First-principles data

Within r²SCAN+U, Mg₄Fe₃GaO₄(BO₃)₄ (Pm, No. 6) is found to have a bulk modulus K of 158 GPa.
ordered TiSb₀.₅P₀.₅ (P6₃/mmc, No. 194) was studied in PBEsol, where its magnetic moment per atom equals 0.00 μ_B/atom.
Cu₃PSe₃S (Cm, No. 8) was studied in ensemble Monte Carlo (on r²SCAN's valleys corrected by HSE06), where its electron velocity roll-off from the peak field E_p to 2E_p equals 3 %, its electron peak velocity v_peak equals 0.55 10⁷ cm/s, its field required for 90% of maximum electron velocity equals 29 kV/cm, its Monte Carlo electron mobility along the field equals 360 cm²/(V s), its average electron energy at 100 kV/cm equals 0.148 eV and its average electron transit velocity for the first 50 nm traveled in a 100 kV/cm field equals 0.63 10⁷ cm/s.
Cu₂InBS₄ (I4̄, No. 82) was studied in B3LYP, where its formation enthalpy equals -0.53 eV per atom.
Within r2SCAN, ε-Cu₃Sn (Pmmn, No. 59) is found to have a shear modulus of elasticity of 46 GPa and a Young's modulus E of 122 GPa. Experimentally, Cu3Sn (Pmmn) has a shear modulus of 46.7 GPa (ultrasonic pulse-echo) and a Young's modulus of 108.3 GPa (293 K, static compression test).
Within r2SCAN, the (10-11) surface of Fe3Ni13 (P-6m2) is found to have an E_surf of 2.41 J/m2.
Within Boltzmann equation in r²SCAN, CdAl₄Sb₄S (I4̄, No. 82) (temperature: 300) is found to have a r2SCAN BTE lattice thermal conductivity at 300 K, averaged over x, y and z of 6.79 W/m-K, a lattice thermal conductivity along the least conductive direction at 300 K (r2SCAN) of 6.14 W/m-K, a ratio of the largest to the smallest principal lattice thermal conductivity at 300 K calculated with r2SCAN of 1.16, a mean phonon Γ/ω (r2SCAN, 300 K) of 1.0 % and a proportion of κ_L due to wave-like phonon tunnelling at 300 K (Boltzmann equation, r2SCAN) of 0.92 %.
Ni₂TiO₄ (Fd3̄m, No. 227) was studied in r2SCAN, where its shear modulus of elasticity equals 73 GPa and its Young's modulus E equals 195 GPa.
NaBeSb (P6₃/mmc, No. 194) (temperature: 900, bands: hse06, carriers: holes, doping: 19) was studied in AMSET without the carriers' screening of phonons (r²SCAN's bands fitted to HSE06's, without spin-orbit coupling), where its p-type Seebeck coefficient S (10¹⁹ cm⁻³, 900 K, AMSET) equals 477 μV K⁻¹, its maximum p-type power factor at 900 K from AMSET equals 40.4 μW/(cm K²), its peak thermoelectric power factor (PF) for holes along the most favorable axis calculated with AMSET at 900 K equals 53.1 μW/(cm K²), its AMSET peak σS² along the most favorable axis divided by σS² along the least favorable axis at equal p-type doping and 900 K equals 2.8 and its maximum p-type thermoelectric figure of merit at 900 K (assumed κ_L) equals 1.26.
Within Boltzmann equation in the hybrid HSE06, stannite CuZn₂InS₄ (I4̄2m, No. 121) (temperature: 300) is found to have an average lattice thermal conductivity at 300 K from the Boltzmann transport equation (HSE06) of 13.52 W/m-K, a lattice contribution to the thermal conductivity at 300 K, minimized over direction (Boltzmann equation, HSE06 hybrid functional) of 13.46 W/m-K, a lattice thermal conductivity anisotropy ratio κ_max/κ_min at 300 K (BTE, HSE06) of 1.01, a mean frequency-normalised phonon linewidth at 300 K from HSE06 Boltzmann transport of 1.94 % and an off-diagonal share of the lattice thermal conductivity at 300 K in an HSE06 BTE calculation of 1.06 %.
Within MPB, on r²SCAN with the gap of G0W0@r²SCAN, K₂Mg₂Si₂O₇ (P3̄1m, No. 162) (gap: G0W0) is found to have a minimum wavelength for anomalous GVD in a waveguide of 553 nm.
rhombohedral Al4C3 (R-3m) was studied in phonons at Γ and the response to a field (r²SCAN+rVV10), where its ε_s (AMSET input) equals 15.8 and its effective polar optical phonon energy ħω_po equals 84 meV.
Ca₂LaRuO₆ (P2₁, No. 4) (temperature: 300) was studied in Boltzmann equation in the hybrid HSE06 (remark: without scattering by spins), where its average lattice thermal conductivity at 300 K from the Boltzmann transport equation (HSE06) equals 2.01 W/m-K, its smallest principal value of the lattice thermal conductivity tensor at 300 K (HSE06) equals 1.84 W/m-K and its κ_lat anisotropy (most conductive over least conductive direction) at T = 300 K in HSE06 equals 1.14.
Within vdW-DF3-opt2, ordered Ta₀.₂₅Nb₀.₇₅Te₂ (P6̄m2, No. 187) is found to have a magnetic moment per atom of 0.00 μ_B/atom.
The (110) surface of TiTc (Pm-3m) was studied in r2SCAN, where its E_surf equals 2.64 J/m2.
2H-ZnS was studied in a photodiode's simulation (drift-diffusion, with HSE06's gap and AMSET on r²SCAN's bands) (remark: for evenly absorbed light, since the calculation absorbs none), where its photodiode cut-off frequency equals 15.07 GHz and its saturation photocurrent density equals 4834.6 A/cm².
Within r²SCAN+rVV10, TlCu₂Te₂ (I4/mmm, No. 139) is found to have a bulk modulus K of 40 GPa.
Ba₂VO₄ (P2₁/c, No. 14) was studied in Meep, on r²SCAN with the gap of HSE06, where its extinction ratio of the wire-grid polariser at a wavelength of 365 nm equals 0.5 dB and its transmittance of the wire-grid polariser at a wavelength of 365 nm equals 94 %.
A (111) slab of Sc₄TaRu₅ (P4/mmm, No. 123) was studied in r2SCAN, where its E_surf equals 2.37 J/m2.
Li2ZnGeTe4 (I-4) was studied in perturbation theory (r²SCAN), where its high-frequency dielectric constant ε_∞ used in the AMSET calculation equals 7.0.
Within r2SCAN, the (100) surface of HoSc4Mg5 (P4/mmm) is found to have an E_surf of 1.11 J/m2.
Within linear response in r²SCAN, Ti₄Rh₇Ge₆ (Im3̄m, No. 229) is found to have a λ_ep of 0.30.
Within r2SCAN, ScAlGe (Cmcm, No. 63) is found to have a median-to-maximum ratio of the plasma frequencies along the three principal axes of 0.86, a solar absorption efficiency of a flat surface of 45 %, a visible light transmittance of a film 10 nm thick of 20 %, a −ε_1/ε_2 at 532 nm of 0.00, a reflectance R at λ = 532 nm of 53 % and a difference in %R between polarizations (λ = 532 nm) of 2 points.
LaMg₄Pd (Cmcm, No. 63) was studied in r2SCAN, where its atomic volume equals 24.0 Å³/atom.